Simulation summary

With DFT (PBEsol), we obtain for TiB₃N₄ [Pm, monoclinic] an atomic volume of 7.7 Å3/atom.

Calculations on scandium sulfide (Sc₃S₂) [R3̄m, rhombohedral] (-1.2% strain applied along the [0001] axis) with DFT (PBEsol) yield an atomic volume of 18.8 Å3/atom.

Calculations on calcium platinum gold nitride (Ca₂PtAuN) [P4/mmm, tetragonal] with DFT (PBEsol) yield an atomic volume of 18.7 Å3/atom.

With DFT (r2SCAN), we obtain for MgScIrSn [F-43m] an atomic volume of 17.7 Å3/atom.

With DFT (PBEsol), we obtain for LiAgPb2I6 [R3] (at 2 GPa) an atomic volume of 33.5 Å3/atom.

Calculations on Nb2O5 [P21/m] with SCAN+rVV10 yield an atomic volume of 12.2 Å3/atom. Measurements on Nb2O5 (C2/c) find a volume of 11.91 Å³/atom (diffraction).

Calculations on chalcopyrite ZGP [I4̄2d, tetragonal] with MACE-MPA-0 (machine-learned potential) yield an atomic volume of 20.6 Å3/atom. In the lab, ZnGeP2 (I-42d) shows a volume of 20.05 Å³/atom (diffraction).

Calculations on Na2NiZnO4 [P2/m] with DFT (r2SCAN) yield an atomic volume of 10.0 Å3/atom.

Calculations on NbRu2Al [Fm-3m] (+1.5% uniaxial strain along [111]) with DFT (PBEsol) yield an atomic volume of 14.5 Å3/atom. Experiment gives unstrained NbRu2Al (Fm-3m) a volume of 14.43 Å³/atom (diffraction).

With PET-MAD-S 1.6 (machine-learned potential), we obtain for Cs3SbF6 [R3] an atomic volume of 23.5 Å3/atom.

Calculations on Sn₂GeSe₂S [Cm, monoclinic] with hybrid DFT (HSE06) yield an atomic volume of 26.0 Å3/atom.

Calculations on Al₃PAs₂ [P3m1, trigonal] (+1% strain applied along the [11̄00] axis) with DFT (PBEsol) yield an atomic volume of 22.2 Å3/atom.

With DFT (PBEsol), we obtain for AlIn₃As₂SbP [Cm, monoclinic] an atomic volume of 27.5 Å3/atom.

Calculations on intermetallic SrLiBi [P6̄m2, hexagonal] with r2SCAN+SOC yield an atomic volume of 30.4 Å3/atom.

With DFT (PBEsol), we obtain for cesium rubidium indium bromide (CsRbInBr₅) [Pmmm, orthorhombic] an atomic volume of 38.9 Å3/atom.

With HSE12s, we obtain for intermetallic BaMg₂Au₂ [I4/mmm, tetragonal] an atomic volume of 25.8 Å3/atom.